[HSE12s] Ti4Nb4Rh [I4/mmm], neutral Nb-on-Ti antisite, 27-atom cell: D(E) averaged from about 0.4 eV below to about 0.4 eV above EF = 1.094 states/eV per atom
[DFT (PBEsol)] Hf1 N4 Ta4 [No. 87]: volume per atom = 11.6 Å³ per atom
[rVV10] InGa3S4 [R3m], neutral S interstitial, 32-atom cell, from the pure elements: energy of formation = 1.66 eV
[SG4] Ge2 Pd1 Zr2 [No. 12], neutral zirconium vacancy (15-fold site), 30-atom cell: D(E) averaged from about 0.4 eV below to about 0.4 eV above EF = 0.524 states/eV per atom
[r2SCAN+rVV10] Y4Ni4Ga [C2/m]: D(E) averaged from about 0.4 eV below to about 0.4 eV above EF = 0.796 states/eV per atom
[HSEsol] AuCu2Zn, (110) film, about 9 Å thick ({101} on the underlying tetragonal axes), with Cd for the outermost Au: D(E) averaged from about 0.2 eV below to about 0.2 eV above EF = 0.236 states/eV per atom
[hybrid DFT (HSE06)] strontium zinc oxide [No. 152], substitutional fluorine on the oxygen site, 1 in 18: calculated largest eigenvalue gap in the neighborhood of the Fermi level = 3.477 eV, calculated energy of the lowest unoccupied state relative to the highest occupied state = 0.000 eV; vs measured: SrZnO2 (Pnma): band gap = 3.95 eV (nanostructure, optical absorption edge)
[DFT (r2SCAN)] Au1 Ga2 Se4 [No. 111], neutral native gallium interstitial, 28-atom cell: greatest distance moved by any host atom = 6.882 Å
[vdW-DF-cx] Au1 Cu5 Sn6 (11-20) [No. 148], 7.2 Å film (remark: doubtful: it includes the strain energy of another functional's geometry): surface formation energy = 1.22 J m⁻²
[mBEEF] Au1 Hf1 Ta1 (100) [No. 129], 10.3 Å film: vacuum work function = 3.89 eV
[vdW-DF3-opt2] In2 La1 Y1 Zn2 [No. 164]: D(E) averaged from about 0.2 eV below to about 0.2 eV above EF = 0.584 states/eV per atom
[sX-LDA] Bi1 Si1 Te3, 2D slab: conduction band minimum below the vacuum level = 4.15 eV